Computed values

crystal, symmetry, functional, result, measured
MgCdSn2O6, R3, MACE-MPA-0 (machine-learned potential), shear modulus (Hill average) 56.49 GPa; Young's modulus (Hill average) 148.6 GPa; elastic constant C11 258.4 GPa; elastic constant C12 120.7 GPa; elastic constant C13 75.39 GPa; elastic constant C33 181.8 GPa, -
orthorhombic silicon disulfide, Ibam, PBE+D3(BJ), shear modulus (Hill average) 7.55 GPa; Young's modulus (Hill average) 19.71 GPa; Poisson's ratio (Hill average) 0.305, -
orthorhombic ordered Si0.5Sn0.5, Imm2, DFT (r2SCAN), shear modulus (Hill average) 32.58 GPa; Young's modulus (Hill average) 82.42 GPa; Poisson's ratio (Hill average) 0.265; Vickers hardness (empirical estimate) 4.919 GPa; longitudinal speed of sound in a polycrystal 4.889 km/s; transverse speed of sound in a polycrystal 2.765 km/s, -
orthorhombic ReWO6, Cmmm, PET-OMAD-S (machine-learned potential), shear modulus (Hill average) 112.4 GPa; Young's modulus (Hill average) 279.8 GPa; Poisson's ratio (Hill average) 0.245; longitudinal speed of sound in a polycrystal 7.124 km/s; transverse speed of sound in a polycrystal 4.142 km/s; elastic Debye temperature 557.7 K, -
rhombohedral yttrium indium oxide, R32, SevenNet-l3i5+D3(BJ) (machine-learned potential), shear modulus (Hill average) 55.72 GPa; Young's modulus (Hill average) 148.3 GPa; elastic constant C11 247.9 GPa; elastic constant C12 132.4 GPa; elastic constant C13 103.5 GPa; elastic constant C33 174.9 GPa, -
hexagonal Co6MoNb, P-6m2, PET-OMat-S (machine-learned potential), shear modulus (Hill average) 113.8 GPa; Young's modulus (Hill average) 291.7 GPa; elastic constant C11 388.5 GPa; elastic constant C12 169.8 GPa; elastic constant C13 119.1 GPa; elastic constant C33 416.5 GPa, -
hexagonal indium(III) nitride, -, MACE-MPA-0 (machine-learned potential), shear modulus (Hill average) 52.08 GPa; Young's modulus (Hill average) 135.4 GPa; elastic constant C11 189.4 GPa; elastic constant C12 87.87 GPa; elastic constant C13 69.49 GPa; elastic constant C33 183.2 GPa, "C12 104 GPa (wurtzite, 300 K); InN (P63mc): C11 225 GPa (film, grazing-incidence inelastic x-ray scattering), C13 108 GPa (film, grazing-incidence inelastic x-ray scattering), C33 265 GPa (film, grazing-incidence inelastic x-ray scattering)"
rhombohedral InScO3, R3c, SevenNet-l3i5 (machine-learned potential), shear modulus (Hill average) 64.54 GPa; Young's modulus (Hill average) 170.7 GPa; elastic constant C11 265.9 GPa; elastic constant C12 137.2 GPa; elastic constant C13 110.3 GPa; elastic constant C33 211.1 GPa, -
monoclinic CoIrGe2, P2_1, MACE-MPA-0 (machine-learned potential), shear modulus (Hill average) 53.91 GPa; Young's modulus (Hill average) 141.1 GPa, -
tetragonal SrBaGe2O6, P4/mmm, DFT (r2SCAN), shear modulus (Hill average) 128.5 GPa; Young's modulus (Hill average) 311.7 GPa; elastic constant C11 300.5 GPa; elastic constant C12 123.5 GPa; elastic constant C13 119.5 GPa, -
CsTiOSe, Pmm2, MACE-MPA-0 (machine-learned potential), shear modulus (Hill average) 7.73 GPa; Young's modulus (Hill average) 21.50 GPa, -
hexagonal Mg2Y, P6/mmm, PET-MAD-S 1.6 (machine-learned potential), shear modulus (Hill average) 22.71 GPa; Young's modulus (Hill average) 55.84 GPa; elastic constant C11 80.01 GPa; elastic constant C12 18.49 GPa; elastic constant C13 17.09 GPa; elastic constant C33 51.24 GPa, -
Cu8Sb3As, P4mm, SevenNet-l3i5 (machine-learned potential), shear modulus (Hill average) 16.41 GPa; Young's modulus (Hill average) 46.38 GPa; elastic constant C11 119.6 GPa; elastic constant C12 72.84 GPa; elastic constant C13 79.53 GPa; elastic constant C33 103.8 GPa, -
cubic Al4P3N, P-43m, PET-MAD-S 1.6 (machine-learned potential), shear modulus (Hill average) 62.27 GPa; Young's modulus (Hill average) 155.7 GPa; elastic constant C11 159.2 GPa; elastic constant C12 75.93 GPa; elastic constant C44 81.54 GPa; Poisson's ratio (Hill average) 0.250, -
orthorhombic AlIn3P2Sb2, Amm2, DFT (PBE), shear modulus (Hill average) 25.34 GPa; Young's modulus (Hill average) 64.87 GPa; Poisson's ratio (Hill average) 0.280; Vickers hardness (empirical estimate) 3.826 GPa; longitudinal speed of sound in a polycrystal 4.178 km/s; transverse speed of sound in a polycrystal 2.310 km/s, -
cubic magnesium metastannate, Pm-3m, DFT (PBEsol), shear modulus (Hill average) 70.72 GPa; Young's modulus (Hill average) 183.8 GPa; elastic constant C11 305.9 GPa; elastic constant C12 75.82 GPa; elastic constant C44 50.51 GPa, -